First-principles data

crystal	space group	method	result	measured
La<sub>2</sub>Co<sub>2</sub>Ge	C2/c, No. 15	r2SCAN	largest spin moment within a sphere 1.28 μB; mean spin splitting in the top 1 eV of filled states 0.073 eV; mean spin splitting in the bottom 1 eV of empty states 0.10 eV; largest spin polarisation of a current 16 %; best other order less best altermagnet 0.5 meV per magnetic atom	-
Fe2O(BO3)	P21/c	r2SCAN+U	largest spin moment within a sphere 3.95 μB; best other order less best altermagnet -0.6 meV per magnetic atom	-
Ba3MnNb2O9	P-3m1	r2SCAN+U	largest spin moment within a sphere 4.23 μB	ordered moment = 4.91 μB (for Mn, 1.5 K, neutron powder diffraction)
Ba<sub>2</sub>InCmTe<sub>5</sub>	Cmc2<sub>1</sub>, No. 36	r2SCAN+rVV10	largest spin moment within a sphere 6.81 μB; best other order less best altermagnet -1.6 meV per magnetic atom	-
C<sub>8</sub>H<sub>5</sub>Mn<sub>2</sub>NO<sub>8</sub>	P-1, No. 2	r2SCAN+rVV10	largest spin moment within a sphere 4.22 μB	-
SrFe<sub>2</sub>AsN	Cmcm, No. 63	r2SCAN	largest spin moment within a sphere 2.61 μB; best other order less best altermagnet -182 meV per magnetic atom	-
ordered Rb<sub>1.5</sub>Li<sub>0.5</sub>CoBr<sub>4</sub>	P-3m1, No. 164	r2SCAN+U+rVV10	largest spin moment within a sphere 2.58 μB	-
2H-VS<sub>2</sub>	-	r2SCAN+rVV10	largest spin moment within a sphere 0.91 μB	-
Ca<sub>2</sub>VO<sub>3</sub>	Immm, No. 71	r2SCAN+U	largest spin moment within a sphere 2.25 μB	-
Fe2P2O7·2H2O	P21/c	r2SCAN+U	largest spin moment within a sphere 3.47 μB; best other order less best altermagnet -2.4 meV per magnetic atom	-
K<sub>3</sub>Cu<sub>2</sub>O<sub>4</sub>	Cmcm, No. 63	r2SCAN	largest spin moment within a sphere 0.59 μB	-
PbMn<sub>2</sub>Br<sub>6</sub>	C2/m, No. 12	r2SCAN+U+rVV10	largest spin moment within a sphere 4.57 μB	-
CsFe<sub>2</sub>P<sub>5</sub>O<sub>16</sub>	Pc, No. 7	r2SCAN+U	largest spin moment within a sphere 4.05 μB; mean spin splitting in the top 1 eV of filled states 0.011 eV; mean spin splitting in the bottom 1 eV of empty states 0.00 eV; best other order less best altermagnet 1.5 meV per magnetic atom	-
ScHfFeIr	F-43m	r2SCAN	largest spin moment within a sphere 1.30 μB	-
Ag<sub>3</sub>RuBr<sub>2</sub>F<sub>6</sub>	C2/m, No. 12	r2SCAN	largest spin moment within a sphere 1.53 μB	-
NbCr2P	Cmcm	r2SCAN	largest spin moment within a sphere 2.26 μB; best other order less best altermagnet -150 meV per magnetic atom	-
AlW3O8	P-1	r2SCAN+U	largest spin moment within a sphere 0.77 μB	-
Bi<sub>2</sub>ZnMnO<sub>6</sub>	P4mm, No. 99	r2SCAN+U	largest spin moment within a sphere 2.43 μB	-
Na<sub>2</sub>PbUS<sub>4</sub>	P2/m, No. 10	r2SCAN	largest spin moment within a sphere 1.92 μB	-
Ba<sub>2</sub>HTeO<sub>6</sub>	P1, No. 1	r2SCAN	largest spin moment within a sphere 0.46 μB	-
Rb2PuO4	I4/mmm	r2SCAN+U	largest spin moment within a sphere 1.87 μB	-
Ag<sub>3</sub>NiSb<sub>3</sub>S<sub>8</sub>	R-3m, No. 166	r2SCAN	largest spin moment within a sphere 1.45 μB	-
G-phase Nb<sub>6</sub>Co<sub>16</sub>Si<sub>7</sub>	-	r2SCAN	largest spin moment within a sphere 1.23 μB; best other order less best altermagnet -49 meV per magnetic atom	-
KAuUTe<sub>3</sub>	Cmcm, No. 63	r2SCAN+rVV10	largest spin moment within a sphere 2.20 μB; best other order less best altermagnet -15 meV per magnetic atom	-
CuZnCoF<sub>6</sub>	C2/c, No. 15	r2SCAN+U	largest spin moment within a sphere 2.61 μB; best other order less best altermagnet -65 meV per magnetic atom	-
V<sub>2</sub>RhIr	P4/mmm, No. 123	r2SCAN	largest spin moment within a sphere 0.54 μB	-
Sc<sub>8</sub>Co<sub>2</sub>Ag	Imm2, No. 44	r2SCAN	largest spin moment within a sphere 1.05 μB; best other order less best altermagnet -1.9 meV per magnetic atom	-
MnTc<sub>2</sub>O<sub>8</sub>	C2/m, No. 12	r2SCAN+rVV10	largest spin moment within a sphere 3.97 μB	-
FrAuPaTe<sub>3</sub>	Cmcm, No. 63	r2SCAN+rVV10	largest spin moment within a sphere 1.08 μB	-
FeCm<sub>3</sub>O<sub>6</sub>	Cmc2<sub>1</sub>, No. 36	r2SCAN+U	largest spin moment within a sphere 6.38 μB; best other order less best altermagnet -8.9 meV per magnetic atom	-
Zr<sub>3</sub>Ag<sub>4</sub>	I4/mmm, No. 139	r2SCAN	largest spin moment within a sphere 0.32 μB	-
intermetallic CeAu3Al7	R-3c	r2SCAN	largest spin moment within a sphere 0.96 μB; best other order less best altermagnet -208 meV per magnetic atom	-